Simulation summary

* MgO, freestanding sheet: HSE ionization energy 6.36 eV
* WTiO₄ (Pmn2₁), 6 GPa: GGA-PBEsol DOS within ~0.4 eV of E_F 0.416 states/eV per atom
* Heusler VMn₂Al (Fm3̄m): PW91 (remark: doubtful) DOS within ~0.2 eV of E_F 0.727 states/eV per atom, Fermi velocity averaged over the Fermi surface 2.124 10⁵ m/s, spin polarization near E_F -95.57 %, highest spin magnetic moment among all atomic sites 1.390 μB; vs measured: ordered moment = 1.5 μB (for Mn, give or take 0.3, by neutron diffraction)
* PbTiN₂ (R3̄m): MACE-MPA-0 (machine-learned potential) (remark: without LO-TO splitting) maximum zone-center phonon frequency (no LO-TO splitting) 474 cm^-1
* Zn₃InPAs₂ (P6̄m2): PET-OMAD-S (machine-learned potential) E_f -0.05 eV/atom
* Ba3MgNb2O9 (P-3m1), at 5 GPa: WC conduction-band effective mass 0.69 m_0
* IrPd₂Ni₅Si₈ (Pm): r²SCAN+SOC calculated band gap 0.00 eV
* SnC (P6₃mc): PET-OMAD-S (machine-learned potential) E_f 0.75 eV/atom
* MnVC₂ (P6̄m2): rSCAN calculated band gap 0.00 eV
* TaNb3Bi4 (C2): GGA-PBEsol crystallographic density D_x 11.99 g/cm³, mean nearest-neighbour (NN) spacing 2.853 angstrom, lattice parameter a 5.393 angstrom, length of lattice vector b 12.34 angstrom, c-axis length 5.393 angstrom, cell angle beta (conventional cell) 90.23 degrees
* Ag₅CuSb₂ (Pm): PET-MAD-S 1.6 (machine-learned potential) lowest Γ-point phonon frequency excluding acoustic modes (imaginary reported as negative) 39.59 cm^-1
* V2AlC (P63/mmc), on the lattice of Ti2AlC: DFT-LDA DOS within ~0.2 eV of E_F 0.680 states/eV per atom
* InCuGa₂O₄ (P6̄m2): MACE-MPA-0+D3(BJ) (machine-learned potential) lowest Γ-point phonon frequency excluding acoustic modes (imaginary reported as negative) 49.58 cm^-1
* CuTe₂I (P2₁/c): HSEsol calculated E_g^dir 1.454 eV; vs measured: optical gap = 1.2 eV (single crystal, 298 K, spectral reflectance)
* LiInO₂ (R3̄m): DFT-LDA (remark: doubtful) m_h* (harmonic average over directions) 1.064 m_0
* NaAgB₂S₄ (I422): GGA-PBEsol E_f -0.44 eV/atom
* SnNb₂O₆ (R3): MACE-MPA-0 (machine-learned potential) lowest Γ-point phonon frequency excluding acoustic modes (imaginary reported as negative) -60.59 cm^-1
* chalcopyrite AgAlTe₂, uniaxial strain ε = -1.5% along [100]: DFT-LDA (remark: doubtful) static dielectric constant κ 10.9
* Sn₂Si₄C₃Ge₃ (P3m1): PET-OMAD-S (machine-learned potential) (remark: without LO-TO splitting) maximum zone-center phonon frequency (no LO-TO splitting) 730 cm^-1
* ScGaInAlO₆ (Cm), uniaxial strain ε = +0.8% along [010]: GGA-PBE conduction-band effective mass 0.34 m_0
* GaAl4As5 (R3m): GGA-PBE atomic volume 23.7 Å^3/atom
* Co3Pt2Cu3 (P4mm), -1% biaxial strain in the (001) plane: EAM (force field) atomic volume 11.8 Å^3/atom
* AuAsO₂ (R3̄m), lattice fixed to that of AuSbO₂: GGA-PBEsol (remark: doubtful) DOS within ~0.2 eV of E_F 0.072 states/eV per atom
* InGaAlP₃ (P3m1): GGA-PBEsol lowest Γ-point phonon frequency excluding acoustic modes (imaginary reported as negative) 57.21 cm^-1
* PtSn₄ (Ccce): rVV10 DOS within ~0.2 eV of E_F 0.340 states/eV per atom
* LiOsCa₂O₆ (Fm3̄m), 3 GPa: r²SCAN+SOC DOS within ~0.2 eV of E_F 0.425 states/eV per atom
* SnSi₅N₈ (Pm): r²SCAN ⟨d_NN⟩ (Sn site, 4-fold coordination) 1.966 angstrom
* MnAuSb (P4/nmm): DFT-LDA E_f 0.34 eV/atom
* B2 TiCo (Pm-3m), -0.75% uniaxial strain along [111]: AM05 (remark: doubtful) atomic volume 12.5 Å^3/atom
* Eu₃Ag₆Pb₅ (Pmmn): PBE+U E_f -0.24 eV/atom
* CrNbO₄ (Cmmm): revPBE DOS within ~0.2 eV of E_F 0.150 states/eV per atom, spin polarization near E_F 94.75 %, highest spin magnetic moment among all atomic sites 2.779 μB
* Sr₂RuNbO₆ (C2/m), +1.6% biaxial strain parallel to (001): MACE-MPA-0 (machine-learned potential) atomic volume 13.3 Å^3/atom